Simulation summary

V3AlN (Cmcm) / r2SCAN / net magnetization: 0.00 μB per atom
Ba3In2O5Cl2 (I4/mmm) / r2SCAN / net magnetization: 0.00 μB per atom
BaLu2O4 (Fd-3m) / LDA / net magnetization: 0.00 μB per atom
CuBTe2 (I-42d) / HSE06 / net magnetization: 0.00 μB per atom
Rb2BaH4 (I-42d) / r2SCAN+rVV10 / net magnetization: 0.00 μB per atom
Li3AlTe3 (P1) / r2SCAN+rVV10 / net magnetization: 0.00 μB per atom
CaCoGe (Pnma) / r2SCAN / net magnetization: 0.00 μB per atom
Mg6Al2O9 (P-31m) / r2SCAN / net magnetization: 0.00 μB per atom
Co2VGa (Fm-3m) / PBEsol / net magnetization: 0.50 μB per atom; vs experiment: saturation moment per atom = 0.5 μB (2 K, vibrating sample magnetometry)
InGaTeO6 (P42nm) / HSE06+D3 / net magnetization: 0.00 μB per atom
Ti2CH2 (P-3m1) / r2SCAN / net magnetization: 0.00 μB per atom
HfNF (P21/m) / r2SCAN / net magnetization: 0.00 μB per atom
CsGdO2 (P63/mmc) / r2SCAN / net magnetization: 0.00 μB per atom
LaZnGa (P63/mmc) / PBEsol / net magnetization: 0.00 μB per atom
YPS (Pnma) / r2SCAN / net magnetization: 0.00 μB per atom
Nb2V2N5 (C2/m) / r2SCAN / net magnetization: 0.00 μB per atom
tungsten diarsenide (C2/m) / r2SCAN / net magnetization: 0.00 μB per atom
U2Co3Ge (P63/mmc) / r2SCAN (remark: the magnetic order is undecided) / net magnetization: 0.00 μB per atom
ScHf10N12 (C2/m) / r2SCAN / net magnetization: 0.00 μB per atom
Cs2In3Br9 (P-3m1) / r2SCAN+rVV10 / net magnetization: 0.00 μB per atom
In3SnI5 (P-3m1) / r2SCAN+rVV10 / net magnetization: 0.00 μB per atom
Sr2(PO4)I (P21/c) / r2SCAN / net magnetization: 0.00 μB per atom
Sr2ThP2 (P-3m1) / r2SCAN+rVV10 / net magnetization: 0.04 μB per atom
titanium diselenide (P-3m1) / PBE / net magnetization: 0.00 μB per atom